Computed values

Ba2MgBr6 (P-3m1) by PBE => enthalpy of formation -1.94 eV per atom
ordered Si0.5Ge0.5 (Pm) by r2SCAN => calculated minimum direct band gap 0.717 eV
PbZrO3 (lead zirconate) (Amm2) by PW91 => atomic volume 15.0 A^3/atom [expt.: volume 14.36 Å³/atom (diffraction)]
ordered GaSbS1.5Te1.5, two-dimensional structure, in the unit cell of Sc2Sb2S3Te3 by HSEsol => calculated VBM–CBM gap 0.80 eV
4H-Ge (P63/mmc), at 8 GPa by rSCAN => atomic volume 20.9 A^3/atom [expt.: Ge (Fd-3m) at ambient pressure: volume 22.63 Å³/atom (298 K, diffraction)]
ordered PbS0.5Se0.5 (R-3m) by PBEsol => compression modulus 57 GPa
GaAlO3 (R32) by PBEsol => enthalpy of formation -2.51 eV per atom
zinc-blende silver chloride, +3% strain along [110], no Poisson relaxation by PBE => ⟨d_NN⟩ 2.643 Å, minimum distance from Ag to its nearest neighbors 2.643 Å, distance from silver to the furthest atom in its first coordination sphere 2.652 Å
W2Mo2S3Te5 (Pm), -1.5% uniaxial strain along [100] by PET-MAD-S 1.6+D3(BJ) (machine-learned potential) => atomic volume 22.8 A^3/atom
BaSc2Si2O8 (P-3c1) by rigid-ion Morse (force field) (remark: doubtful: it relaxed to a cell whose proportions differ from the given one's by over 8%) => compression modulus 61 GPa
B1 iron(II) oxide by LDA => magnetic moment per atom 1.98 μ_B/atom
Y2GaAlP4 (Cm) by PBE (remark: doubtful: it includes the strain energy of another functional's geometry) => enthalpy of formation -0.68 eV per atom